DFT (PBE) run on wurtzite boron nitride finished: second-order elastic constant C33 = 1014 GPa, second-order elastic constant C44 = 330.6 GPa, ν (Hill average) = 0.118, hardness (Vickers, empirical estimate) = 57.86 GPa, v_L (polycrystal) = 16.01 km s⁻¹, transverse acoustic velocity v_T in polycrystalline form = 10.54 km s⁻¹; vs measured: Knoop hardness = 3400 kgf/mm² (wurtzite), longitudinal speed of sound = 16000 m/s (wurtzite, orientational average, inelastic X-ray scattering), transverse speed of sound = 11450 m/s, or 11.45 km/s (wurtzite, orientational average, inelastic X-ray scattering); BN (F-43m): Poisson's ratio = 0.12 (single crystal, dense-aggregate value from single-crystal elastic constants)
DFT (PBE) run on Sr2Hg4CdAl in R-3m finished: second-order elastic constant C33 = 38.58 GPa, second-order elastic constant C44 = 5.20 GPa
DFT (PBEsol) run on AgPdSn in I4/mmm finished: second-order elastic constant C33 = 151.0 GPa, second-order elastic constant C44 = 38.06 GPa, ν (Hill average) = 0.373, v_L (polycrystal) = 4.033 km s⁻¹, transverse acoustic velocity v_T in polycrystalline form = 1.812 km s⁻¹, θ_D from the mean sound velocity = 231.4 K
DFT (PBE) run on MgCdS₂ in R3m finished: second-order elastic constant C33 = 90.47 GPa, second-order elastic constant C44 = 15.96 GPa, ν (Hill average) = 0.348, v_L (polycrystal) = 4.824 km s⁻¹, transverse acoustic velocity v_T in polycrystalline form = 2.328 km s⁻¹, θ_D from the mean sound velocity = 268.1 K
DFT (PBE) run on wurtzite beryllium sulfide finished: second-order elastic constant C33 = 213.5 GPa, second-order elastic constant C44 = 55.18 GPa
PBE+D3(BJ) run on Ga₄PN₂Sb in I4̄2m finished: second-order elastic constant C33 = 131.7 GPa, second-order elastic constant C44 = 59.33 GPa, ν (Hill average) = 0.335, hardness (Vickers, empirical estimate) = 5.277 GPa, v_L (polycrystal) = 5.064 km s⁻¹, transverse acoustic velocity v_T in polycrystalline form = 2.523 km s⁻¹
DFT-LDA run on Pb₂NCl in R3̄m finished: second-order elastic constant C33 = 132.5 GPa, second-order elastic constant C44 = 38.41 GPa, ν (Hill average) = 0.331, v_L (polycrystal) = 3.462 km s⁻¹, transverse acoustic velocity v_T in polycrystalline form = 1.740 km s⁻¹, θ_D from the mean sound velocity = 209.1 K
DFT-LDA run on CdI2-type cobalt(II) bromide finished: second-order elastic constant C33 = 37.91 GPa, second-order elastic constant C44 = 11.01 GPa, ν (Hill average) = 0.297
PBE+D3 run on cesium telluride (Cs₂Te) in P6₃/mmc finished: second-order elastic constant C33 = 18.50 GPa, second-order elastic constant C44 = 7.02 GPa
DFT (PBE) run on wurtzite indium phosphide in P6₃mc finished: second-order elastic constant C33 = 118.6 GPa, second-order elastic constant C44 = 25.60 GPa, ν (Hill average) = 0.280, hardness (Vickers, empirical estimate) = 4.614 GPa, v_L (polycrystal) = 4.692 km s⁻¹, transverse acoustic velocity v_T in polycrystalline form = 2.594 km s⁻¹; vs measured: InP (F-43m): Poisson's ratio = 0.36; InP (cubic, F-43m): Knoop hardness = 535 kgf/mm², or 5.25 GPa (298 K); InP (zincblende, F-43m): longitudinal speed of sound = 5.13 km/s (300 K), transverse speed of sound = 3.1 km/s (300 K)
DFT-LDA run on sodium arsenide (Na₃As) in P6₃/mmc finished: second-order elastic constant C33 = 65.10 GPa, second-order elastic constant C44 = 11.53 GPa, ν (Hill average) = 0.248, v_L (polycrystal) = 4.353 km s⁻¹, transverse acoustic velocity v_T in polycrystalline form = 2.521 km s⁻¹, θ_D from the mean sound velocity = 291.2 K
DFT (PBE) run on Li₂Ca₄HgCd in R3̄m finished: second-order elastic constant C33 = 60.97 GPa, second-order elastic constant C44 = 13.38 GPa
rev-vdW-DF2 run on WMoTe₄ in P6̄m2 finished: second-order elastic constant C33 = 46.94 GPa, second-order elastic constant C44 = 20.89 GPa, ν (Hill average) = 0.185
GFN1-xTB (tight binding) run on Ge₃Si₂C in P3m1 finished: second-order elastic constant C33 = 179.8 GPa, second-order elastic constant C44 = 34.05 GPa, ν (Hill average) = 0.370, hardness (Vickers, empirical estimate) = 3.897 GPa, v_L (polycrystal) = 5.607 km s⁻¹, transverse acoustic velocity v_T in polycrystalline form = 2.548 km s⁻¹
DFT (PBEsol) run on Tl₂LiInCl₆ in P4/mmm finished: second-order elastic constant C33 = 36.82 GPa, second-order elastic constant C44 = 5.40 GPa, m_h* (harmonic average over directions) = 1.065 mₑ
DFT (PBEsol) run on Bi2ScAlO6 in P4/mmm finished: second-order elastic constant C33 = 329.6 GPa, second-order elastic constant C44 = 84.89 GPa, ν (Hill average) = 0.272, v_L (polycrystal) = 6.135 km s⁻¹, transverse acoustic velocity v_T in polycrystalline form = 3.436 km s⁻¹, θ_D from the mean sound velocity = 501.1 K